DFT results

CoPt3O6 (Cmmm, #65) (P = 8 GPa) was studied in MS1 (remark: not the ground state), where its maximum site-projected spin moment equals 2.701 μB.

Ni2PdO4 (Cmmm, #65) was studied in optB86b-vdW+U (remark: not the ground state), where its maximum site-projected spin moment equals 1.826 μB.

InGaAlVAs4 (Pm, #6) was studied in r2SCAN+rVV10, where its maximum site-projected spin moment equals 1.967 μB.

CsLiMnTe2 (I-4m2, #119) ((001)-plane biaxial strain: +1.6%, cell clamped out of plane) was studied in HSEsol (remark: not the ground state), where its maximum site-projected spin moment equals 4.633 μB, its E_strained − E_unstrained equals 2.699 meV atom⁻¹ and its mean in-plane stress σ_∥ (positive = tensile) equals 0.819 GPa.

AgCuF6 (P312, #149) (applied [11-20]–[1-100] shear of +3.6%) was studied in WC (remark: doubtful: a missing or small moment may come from starting with too little spin, or none), where its maximum site-projected spin moment equals 0.000 μB.

NaFeO3 (R-3, #148) was studied in BEEF-vdW, where its maximum site-projected spin moment equals 2.250 μB.

Within HSE06, WHfMoO6 (P1) (remark: not the ground state) is found to have a maximum site-projected spin moment of 0.967 μB.

Within BEEF-vdW, MnScAlS2Se2 (P1, #1) is found to have a maximum site-projected spin moment of 4.279 μB.

Within r2SCAN, MnCr2S4 (P-1, #2) (remark: doubtful) is found to have a maximum site-projected spin moment of 4.333 μB. In the lab, MnCr2S4 (Fd-3m) shows an ordered moment of 4.7 μB (for Mn, at 4.2 K, by neutron diffraction).

Within HSE06, NaLaVO4 (P4/nmm, #129) ([001] axis strained uniaxially by -0.75%) (remark: not the ground state) is found to have a maximum site-projected spin moment of 0.769 μB, an E_strained − E_unstrained of 0.192 meV atom⁻¹ and a σ (uniaxial, tension positive) of -0.650 GPa.

Within HSE06, GdScO2 (R-3m) (at 12 GPa) is found to have a maximum site-projected spin moment of 6.924 μB.

GdGa3O6 (R3) was studied in r2SCANh, where its maximum site-projected spin moment equals 6.917 μB and its alloy formation enthalpy from the R-3c parent compounds Ga2O3 and Gd2O3 equals 51.62 meV atom⁻¹.

RuBr3 (C2/m) was studied in rVV10, where its maximum site-projected spin moment equals 0.750 μB. Experiment gives RuBr3 (BiI3-type honeycomb, R-3) an ordered moment of 0.74 μB (for Ru, 3 K, neutron powder diffraction).

MnHgCl2 (C2/m, #12) (+1.6% isotropic strain within the (010) plane) was studied in TASK, where its maximum site-projected spin moment equals 4.605 μB.

Within r2SCAN0, MnO (Cmc21, #36) (-3% isotropic strain within the (001) plane) is found to have a maximum site-projected spin moment of 4.234 μB, an E_strained − E_unstrained of 11.05 meV atom⁻¹ and a mean in-plane stress σ_∥ (positive = tensile) of -4.600 GPa. Measurements on unstrained MnO (Fm-3m) find an ordered moment of 5 μB (for Mn, neutron diffraction).

Within LDA, NaMnSb (P4/nmm, #129) is found to have a maximum site-projected spin moment of 4.493 μB. In the lab, it shows an ordered moment of 4.08 μB (for Mn, at 24 K, by neutron diffraction).

CdNiC2O6 (R-3, #148) ((0001)-plane biaxial strain: +2%, cell clamped out of plane) was studied in PBEsol, where its maximum site-projected spin moment equals 1.605 μB and its mean in-plane stress σ_∥ (positive = tensile) equals 6.207 GPa.

Within r2SCAN, FeAuF6 (R-3, #148) (with the lattice vectors of RuAuF6) is found to have a maximum site-projected spin moment of 3.977 μB.

Within PBEsol+SOC, Fr2Mn2BrCl5 (Amm2, #38) ([100] axis strained uniaxially by +2.4%) (remark: not the ground state) is found to have a maximum site-projected spin moment of 4.430 μB and a largest absolute orbital contribution to an atom's magnetic moment of 0.003 μB.

V3GaO8 (Cm) (-3.6% uniaxial strain along [010], other dimensions held) was studied in PBEsol, where its maximum site-projected spin moment equals 0.691 μB, its E_strained − E_unstrained equals 16.48 meV atom⁻¹ and its σ (uniaxial, tension positive) equals -13.62 GPa.

Within PBEsol, GdCuO2 (P63/mmc, #194) (P = 3 GPa) is found to have a maximum site-projected spin moment of 6.836 μB.

Within LAK, NaCrTiS4 (Cm, #8) (P = 10 GPa) is found to have a maximum site-projected spin moment of 2.871 μB.

Within LDA, Ag3PdNi (P2/m, #10) (P = 4 GPa) (remark: doubtful) is found to have a maximum site-projected spin moment of 0.000 μB.

ZrVI6 (P-31m) was studied in HSE06+D3(BJ) (remark: not the ground state), where its maximum site-projected spin moment equals 2.570 μB.

Within r2SCAN+D3(BJ), AlCrO2Cl2 (Pmm2, #25) is found to have a maximum site-projected spin moment of 2.553 μB.

Within TASK, stannite CuMn2InSe4 is found to have a maximum site-projected spin moment of 4.431 μB.

Within HISS, CoNiF2Br2 (Pm) is found to have a maximum site-projected spin moment of 2.691 μB.

Within LDA, ordered MnS0.75Se0.25 (Cm, #8) (with the lattice vectors of Cd4S3Se) is found to have a maximum site-projected spin moment of 4.372 μB.

Within LDA, PbRuTeO6 (P312, #149) ((0001)-plane biaxial strain: +2%, cell clamped out of plane) is found to have a maximum site-projected spin moment of 1.367 μB.

Within r2SCAN+D3(BJ), CuF3 (C2/m, #12) (-2.4% isotropic strain within the (001) plane) is found to have a maximum site-projected spin moment of 1.206 μB, an E_strained − E_unstrained of 6.895 meV atom⁻¹ and a mean in-plane stress σ_∥ (positive = tensile) of -3.926 GPa.

Na2MnSnS4 (I-4, #82) was studied in PBE0, where its maximum site-projected spin moment equals 4.466 μB.

Within LDA, HfVSi2O7 (C2, #5) is found to have a maximum site-projected spin moment of 2.542 μB.